First-principles data

crystal; space group; case; method; remark; result; expt.
zircon-type LuPO₄; I4₁/amd; -; PBEsol; -; "elastic constant C33 383 GPa; elastic constant C44 81.6 GPa; elastic constant C66 23.1 GPa"; C33 = 382 GPa (Brillouin scattering), C44 = 84.6 GPa (Brillouin scattering), C66 = 21.7 GPa (Brillouin scattering)
LaCuOTe; P4/nmm; -; PBE; -; "cell length a 4.190 angstrom; lattice parameter c 9.428 angstrom"; a = 4.181, c = 9.344 Å
Ti3GeC2; P63/mmc; -; OFR2; the same as without the splitting, since it is a metal in OFR2; highest zone-center phonon frequency with LO-TO splitting 672 cm^-1; -
rutile GeO₂; -; -; BEEF-vdW; -; cell volume per atom 9.8 Å³ per atom; volume = 9.26 Å³/atom (diffraction)
SeCl4; C2/c; on the r2SCAN+rVV10 structure; diffusion Monte Carlo; -; energy of cohesion 1.86 eV/atom; -
B2 TiCo; -; -; OFR2; -; cell volume per atom 13.1 Å³ per atom; -
B2 RuAl; Pm-3m; -; MACE-MPA-0 (a learned potential that was trained on PBE), at its own relaxed structure and not DFT's; -; formation enthalpy -0.67 eV/atom; formation enthalpy = -124 kJ/mol (give or take 0.017, by direct synthesis calorimetry)
Ba₅(BO₃)₃F; Pnma; based on the r2SCAN crystal structure; B3LYP; -; calculated smallest direct gap 6.04 eV; optical gap = 5.3 eV (orthorhombic, Sr5(BO3)3F type, single crystal, 300 K, optical absorption)
ilmenite MgTiO₃; -; -; vdW-DF-cx; -; formation enthalpy -3.10 eV/atom; formation enthalpy = -3.2602 eV/atom (geikelite, 298.15 K)
chernovite-(Y) (YAsO₄); -; -; r²SCAN0; -; calculated smallest direct gap 7.56 eV; -
tetragonal CsAuCl3 perovskite; I4/mmm; -; r²SCANh; -; calculated smallest direct gap 1.43 eV; -
Ce₆Si₄S₁₇; P1̄; -; PBE+D3; -; formation enthalpy -1.48 eV/atom; -